First-principles data

Compound & Space group & Method & Volume [A^3/atom] & measured \\
\hline
Al2Ga2InYN6 & C2 & LAK & 13.0 & - \\
RuKS3 & R-3m & PET-OMat-S (machine-learned potential) & 23.9 & - \\
ZnAg2SiS4 & C2 & DFT (PBEsol) & 20.2 & - \\
ordered Zn2.5Cd0.5BeS2Te2 & Cm & PET-OMAD-S+D3(BJ) (machine-learned potential) & 21.9 & - \\
MoPd3 & R-3m & r2SCAN meta-GGA & 15.0 & - \\
calcium-intercalated graphite (CaC6) & - & r2SCAN+D3(BJ) & 10.2 & - \\
Zr8Ti & P6/mmm & r2SCAN meta-GGA & 22.4 & - \\
Zn4Au4ScYSr2 & C2/m & r2SCAN meta-GGA & 22.2 & - \\
CuLi2PS4 & Aem2 & DFT (PBEsol) & 18.2 & - \\
PbSnPd6Mg4 & C2/m & SG4 & 16.5 & - \\
AlTiN & I-4m2 & PET-MAD-S 1.6 (machine-learned potential) & 11.8 & - \\
ordered W1.5Mo1.5Al & Pmm2 & DFT-LDA & 14.8 & - \\
La4Sb3Bi & I4/mmm & MACE-MPA-0 (machine-learned potential) & 35.8 & - \\
TiAl3Cu & Cm & DFT (PBEsol) & 14.9 & - \\
Nb3S & Pm-3n & r2SCAN meta-GGA & 16.1 & - \\
AgPdSrAs2 & P4/nmm & r2SCAN+D3(BJ)-ATM & 20.8 & - \\
NiTaGe & Pnma & r2SCAN+rVV10 & 13.9 & - \\
LaPo & Fm-3m & r2SCAN meta-GGA & 36.7 & - \\
TiAuAl & Cmcm & r2SCAN+D3(BJ)+SOC & 15.8 & - \\
CaCs2ICl3 & Immm & HSE06 hybrid DFT & 42.0 & - \\
Au4Pd3Ti2 & C2/m & DFT (PBEsol) & 15.6 & - \\
Cu3AsTe4 & Fmm2 & PET-OMAD-S (machine-learned potential) & 26.1 & - \\
YbZnSn & P63mc & r2SCAN meta-GGA & 22.8 & volume = 23.32 Å³/atom (diffraction) \\
Au5Ta & C2/m & DFT (PBEsol) & 17.1 & - \\
AgSrBa2 & Pnma & PET-OMat-S (machine-learned potential) & 47.9 & - \\
In2ScYN4 & I-4m2 & DFT (PBEsol) & 12.7 & - \\
Ti2N2O & Cmc21 & HSE06 hybrid DFT & 16.2 & - \\
CuCo3Nb2 & Ama2 & MACE-MPA-0 (machine-learned potential) & 13.0 & - \\
Zn4SnPbGe2As8 & C2 & DFT (PBEsol) & 24.0 & - \\
Cu6Pt & P-1 & r2SCAN meta-GGA & 12.1 & - \\
NaSi6 & Cmcm & HSE03 & 19.0 & - \\
V2DyGdO8 & I-4m2 & SevenNet-l3i5 (machine-learned potential) & 14.0 & - \\